Within LDA, ZnGeN2 in R3m (+1.6% biaxial strain in the (0001) plane) is found to have a cell volume per atom of 11.5 Å3/atom. When unstrained ZnGeN2 (Pna21) is measured, the volume is 11.40 Å³/atom (diffraction).

NbBGe2 in P3m1 was studied in PET-OMat-S (machine-learned potential), where its elastic stiffness coefficient c44 equals 29.96 GPa, its νH equals 0.332, its longitudinal wave velocity of the polycrystalline aggregate equals 4.646 km s⁻¹, its polycrystalline transverse sound velocity equals 2.329 km s⁻¹ and its Debye temperature from elastic constants equals 299.8 K.

Within PBE+D3(BJ), Sb8Te9 in R-3m is found to have a cell volume per atom of 31.3 Å3/atom. As measured, Sb8Te9 (R-3m) has a volume of 31.85 Å³/atom (293 K, diffraction).

Within PBE0, BaCd2P2 in P-3m1 (+1% biaxial strain in the (11-20) plane) is found to have a calculated Eg^dir of 1.808 eV. When unstrained BaCd2P2 (P-3m1) is measured, the band gap is 1.51 eV (extrapolated with Varshni's formula, for 0 K, by photoluminescence).

Sn3Ge3Si4 in Imm2 was studied in PBEsol, where its cell volume per atom equals 25.3 Å3/atom.

ScInN2 in C2/m was studied in PBE, where its cell volume per atom equals 12.3 Å3/atom.

Within PET-MAD-S 1.6 (machine-learned potential), Al2AsSb in P4/mmm (on the lattice of Al2PSb) is found to have a K0 of 89 GPa.

Within LDA, FeTi2S4 in C2/m (+3% biaxial strain in the (001) plane) is found to have an energy relative to the unstrained structure of 21.37 meV atom⁻¹ and an average in-plane normal stress (+ tensile, − compressive) of 7.558 GPa.

Within PBE+D3(BJ), Sb2Te3 in R-3m (at 4.5 GPa) is found to have a cell volume per atom of 29.0 Å3/atom. When Sb2Te3 (R-3m) at ambient pressure is measured, the volume is 31.97 Å³/atom (302 K, diffraction).

Within PBEsol, MnFePdNi5 in P4/mmm (+1.6% biaxial strain in the (100) plane) is found to have a cell volume per atom of 11.5 Å3/atom.

Within PBE, LiNiVO4 in Cmcm is found to have a cell volume per atom of 10.7 Å3/atom.

Within r2SCAN, LuAlO3 in R-3c (remark: without LO-TO splitting) is found to have a maximum zone-center phonon frequency (no LO-TO splitting) of 781 cm⁻¹.